DFT results

| Formula | Space group | System | Method | Remark | Result | observed |
|---|---|---|---|---|---|---|
| Ti2Ba2N3F3 | Cm, monoclinic | - | PET-MAD-S 1.6 (machine-learned potential) | - | lowest zone-centre optic mode frequency (negative when imaginary) 91.59 cm^-1 | - |
| MoWS2Se2 | - | freestanding sheet, under an in-plane biaxial strain of +2.25% | GGA-PBEsol | - | lowest zone-centre optic mode frequency (negative when imaginary) 111.0 cm^-1 | - |
| PdSr2TeO6 | I4/m, tetragonal | - | PET-OMat-S (machine-learned potential) | - | lowest zone-centre optic mode frequency (negative when imaginary) -52.19 cm^-1 | - |
| MoHfN2 | P-6m2, hexagonal | - | GGA-PBE | - | lowest zone-centre optic mode frequency (negative when imaginary) 86.07 cm^-1 | - |
| AlN | Fm-3m, cubic | -1.5% (110) biaxial strain | GGA-PBE | - | lowest zone-centre optic mode frequency (negative when imaginary) 456.2 cm^-1 | - |
| MoW2O9 | Cmmm, orthorhombic | - | PET-OMat-S (machine-learned potential) | - | lowest zone-centre optic mode frequency (negative when imaginary) -323.7 cm^-1 | - |
| InCuTa2O6 | R32 | - | MACE-MPA-0 (machine-learned potential) | - | lowest zone-centre optic mode frequency (negative when imaginary) 19.39 cm^-1 | - |
| CuAu-I ordered GaInAs2 | P-4m2 | +1% biaxial strain in the (001) plane | GGA-PBEsol | - | lowest zone-centre optic mode frequency (negative when imaginary) 57.43 cm^-1 | - |
| TiNb2TaC4 | P2/m | +3.6% uniaxial strain along [010], other dimensions held | GGA-PBEsol | - | lowest zone-centre optic mode frequency (negative when imaginary) 116.1 cm^-1 | - |
| SnSe | - | freestanding sheet, under an in-plane biaxial strain of -1% | PET-OMat-S (machine-learned potential) | - | lowest zone-centre optic mode frequency (negative when imaginary) 45.11 cm^-1 | - |
| 2H-WSe2 | - | uniaxially strained by +1% along [11-20] | GFN1-xTB (tight binding) | - | lowest zone-centre optic mode frequency (negative when imaginary) 22.65 cm^-1 | - |
| NaTl-type ZnLi | - | - | LDA | - | lowest zone-centre optic mode frequency (negative when imaginary) 181.3 cm^-1 | - |
| rocksalt BiLu | - | uniaxially strained by +1.6% along [111] | WC | - | lowest zone-centre optic mode frequency (negative when imaginary) 118.5 cm^-1 | - |
| ZrTiCN | P4/mmm | - | GGA-PBEsol | - | lowest zone-centre optic mode frequency (negative when imaginary) 248.6 cm^-1 | - |
| B2NP | R3m, rhombohedral | - | LDA | - | lowest zone-centre optic mode frequency (negative when imaginary) 300.4 cm^-1 | - |
| thortveitite-type Y2Si2O7 | - | - | MACE-MPA-0 (machine-learned potential) | - | lowest zone-centre optic mode frequency (negative when imaginary) 111.8 cm^-1 | - |
| hexagonal-diamond Ge | - | -2.4% (10-10) biaxial strain | optB86b-vdW | doubtful: the k-mesh, or the interpolation on it, may be too coarse | lowest zone-centre optic mode frequency (negative when imaginary) 40.00 cm^-1 | - |
| 4H-GeC | P63mc, hexagonal | - | PET-OMAD-S (machine-learned potential) | - | lowest zone-centre optic mode frequency (negative when imaginary) 115.0 cm^-1 | - |
| Ca2NBr | R-3m | - | GGA-PBEsol | - | lowest zone-centre optic mode frequency (negative when imaginary) 96.90 cm^-1; direction-averaged optical dielectric constant 5.096; n_∞ (orientational average) 2.257; Δn (n_e − n_o) -0.031 | - |
| AuCu3-type Sn3Y | Pm-3m, cubic | - | GGA-PBEsol | - | lowest zone-centre optic mode frequency (negative when imaginary) 74.68 cm^-1 | - |
| InAg | P-6m2, hexagonal | +3% (0001) biaxial strain | PET-OMat-S (machine-learned potential) | - | lowest zone-centre optic mode frequency (negative when imaginary) 70.37 cm^-1 | - |
| WS2 | - | freestanding sheet | PET-OMat-S+D3(BJ) (machine-learned potential) | - | lowest zone-centre optic mode frequency (negative when imaginary) 289.7 cm^-1 | - |
| BiCuLi2 | Fm-3m, cubic | - | PET-MAD-S 1.6 (machine-learned potential) | - | lowest zone-centre optic mode frequency (negative when imaginary) -36.23 cm^-1 | - |
| Ti2LaKO6 | Amm2, orthorhombic | (001) plane strained biaxially by +1%, remaining dimensions unchanged | GGA-PBEsol | - | lowest zone-centre optic mode frequency (negative when imaginary) -59.95 cm^-1 | - |
| Ga2In2SSe3 | P3m1, trigonal | -1% (0001) biaxial strain | PET-MAD-S 1.6+D3(BJ) (machine-learned potential) | - | lowest zone-centre optic mode frequency (negative when imaginary) 19.82 cm^-1 | - |
| GeAsSe | - | freestanding sheet, +1% in-plane uniaxial strain perpendicular to the shortest lattice vector | GGA-PBE | - | lowest zone-centre optic mode frequency (negative when imaginary) 27.96 cm^-1 | - |
| wurtzite GaP | P63mc, hexagonal | - | GGA-PBEsol | - | lowest zone-centre optic mode frequency (negative when imaginary) 74.16 cm^-1 | - |
| NbHfSr2O6 | P4/mmm, tetragonal | - | SevenNet-l3i5 (machine-learned potential) | - | lowest zone-centre optic mode frequency (negative when imaginary) 31.98 cm^-1 | - |
| PdPt6Li | P4/mmm, tetragonal | - | PET-OMat-S (machine-learned potential) | - | lowest zone-centre optic mode frequency (negative when imaginary) 69.11 cm^-1 | - |
| WTa | Cmmm, orthorhombic | - | PET-OMAD-S (machine-learned potential) | - | lowest zone-centre optic mode frequency (negative when imaginary) 125.0 cm^-1 | - |
| ordered InP0.5As0.5 | P-4m2, tetragonal | - | PET-OMat-S (machine-learned potential) | - | lowest zone-centre optic mode frequency (negative when imaginary) 59.71 cm^-1 | - |
| LaTaO4 | I-4m2 | - | GGA-PBE | - | lowest zone-centre optic mode frequency (negative when imaginary) -114.1 cm^-1; direction-averaged optical dielectric constant 4.646; n_∞ (orientational average) 2.155; Δn (n_e − n_o) -0.101 | LaTaO4 (monoclinic P21/c): electronic permittivity = 4.63 (ceramic, 300 K, infrared reflectivity fit) |